Computed values

* tetragonal CaCo$_2$SiSn (I4mm): r2SCAN meta-GGA (remark: without LO-TO splitting) highest zone-center phonon frequency 401 cm-1
* trigonal Cd$_3$HgS$_3$Se (P3m1): r2SCAN meta-GGA hole mass (harmonic mean over directions) 0.277 m_e
* orthorhombic CdZr$_3$N (Pmmm): MACE-MPA-0 (machine-learned potential) formation energy -0.80 eV/atom
* monoclinic RhPtCu$_2$Te$_8$ (C2/m): PET-OMat-S (machine-learned potential) bulk modulus 30 GPa
* NiAs-type ScTe (P63/mmc): r2SCAN meta-GGA volume 25.6 Å³/atom
* PbP2Te4 (R-3m), on the lattice of PbAs2Te4: r²SCAN+rVV10 lowest optical phonon at the zone centre (negative if imaginary) -85.15 cm⁻¹
* powellite (CaMoO$_4$), uniaxial strain ε = -1.5% along [110]: r2SCAN meta-GGA volume 12.9 Å³/atom; vs expt.: unstrained CaMoO4 (I41/a): volume = 12.99 Å³/atom (298 K, diffraction)
* trigonal CaPr$_2$S$_3$ (P$\bar{3}$m1), same cell size and shape as CaLu$_2$S$_3$: PBEsol+SOC net magnetic moment 0.73 μB/atom
* cubic Mg$_4$ZnCd$_3$In$_4$ (P$\bar{4}$3m): DFT-LDA volume 22.8 Å³/atom
* tetragonal Rb$_2$AgZrOF$_5$ (I4mm), same cell size and shape as Rb$_2$NaZrOF$_5$: HSE06 hybrid DFT calculated band gap 4.56 eV
* In4As2NP (Cm): GGA-PBEsol longitudinal speed of sound in a polycrystal 4.216 km/s, transverse speed of sound in a polycrystal 2.128 km/s, elastic Debye temperature 246.9 K
* monoclinic In$_2$AlGaS$_4$ (C2): r2SCAN meta-GGA mean electron effective mass 0.25 m_e
* tetragonal Ca$_3$In$_2$O$_6$ (I4/mmm): DD-RSH-CAM calculated band gap 3.60 eV
* triclinic In$_4$AlGaP$_2$Sb$_4$ (P1): GGA-PBEsol (remark: doubtful: the gap is so narrow that the bands may be crossed or inverted) calculated band gap 0.04 eV
* cubic KLi$_2$P (Fm$\bar{3}$m): optPBE-vdW (remark: without LO-TO splitting) highest zone-center phonon frequency 277 cm-1
* hexagonal MgTi$_5$ (P$\bar{6}$m2), external pressure of 10 GPa: GGA-PBEsol volume 16.0 Å³/atom
* orthorhombic BaCaLa$_2$O$_5$ (Immm): r²SCAN+D3(BJ)-ATM mean electron effective mass 0.80 m_e
* tetragonal Mg$_3$Y$_2$Mn (P4/mmm): r2SCAN meta-GGA (remark: doubtful: it relaxed to a cell whose proportions differ from the given one's by over 8%) transverse speed of sound in a polycrystal 2.694 km/s, elastic Debye temperature 306.3 K
* trigonal ZrVNbN$_3$ (P3m1): MACE-MPA-0 (machine-learned potential) elastic constant C44 128.0 GPa, Poisson's ratio (Hill average) 0.334, longitudinal speed of sound in a polycrystal 7.182 km/s, transverse speed of sound in a polycrystal 3.589 km/s, elastic Debye temperature 544.3 K
* Sc5Ga3N8 (R-3m): r2SCAN meta-GGA lowest optical phonon at the zone centre (negative if imaginary) 65.47 cm⁻¹, mean lattice thermal conductivity at 300 K 8.946 W/(m K), lattice thermal conductivity across the c axis at 300 K 9.761 W/(m K), mean lattice thermal conductivity at 300 K with a single isotope of each element 8.983 W/(m K)
* orthorhombic BeHgCdS$_3$ (Imm2): GGA-PBEsol (remark: doubtful) static dielectric constant 13.6
* rhombohedral B$_4$N$_2$PAs (R3m), uniaxial strain ε = +0.8% along [11$\bar{2}$0]: GGA-PBEsol density of states within about 0.2 eV of the Fermi level 0.042 states/eV per atom, energy relative to the unstrained cell 0.497 meV/atom, uniaxial stress, positive in tension 2.272 GPa
* trigonal SiC$_3$ (P31m): GFN1-xTB (tight binding) energy of mixing from Si and C in the P63/mmc structure 480.2 meV/atom
* cubic AgCu (Pm$\bar{3}$m), same cell size and shape as PdCu: HISS density of states within about 0.2 eV of the Fermi level 0.221 states/eV per atom, mean Fermi velocity 16.11 10⁵ m/s
* trigonal RbCdYBr$_6$ (P312): r²SCAN+D3(BJ)-ATM volume 36.8 Å³/atom
* rhombohedral Rb$_2$KAu$_3$Bi$_2$ (R$\bar{3}$m), external pressure of 3 GPa: vdW-DF-cx volume 29.0 Å³/atom
* AlB2-type HfB2 (P6/mmm), -1.5% uniaxial strain along [11-20]: PET-OMAD-S (machine-learned potential) lowest optical phonon at the zone centre (negative if imaginary) 411.5 cm⁻¹
* tetragonal AgIn$_2$PSe$_2$ (I$\bar{4}$m2), (001) plane strained biaxially by +1%: GGA-PBEsol lowest optical phonon at the zone centre (negative if imaginary) 31.63 cm⁻¹
* Ba2TaO4 (I4/mmm), at 2 GPa: r2SCAN meta-GGA (remark: without LO-TO splitting) highest zone-center phonon frequency 561 cm-1
* In2TeS (Pmn21): PET-MAD-S 1.6 (machine-learned potential) (remark: doubtful: it relaxed to a cell whose proportions differ from the given one's by over 8%) transverse speed of sound in a polycrystal 1.724 km/s, elastic Debye temperature 184.4 K
* Ti2CuPd5 (I4/mmm), -3.6% biaxial strain in the (001) plane: CHGNet 0.3.0 (machine-learned potential) volume 14.5 Å³/atom
* MgCdHgS3 (Cm): GGA-PBEsol (remark: doubtful) mean electronic relative permittivity 6.355, long-wavelength refractive index (mean over directions) 2.521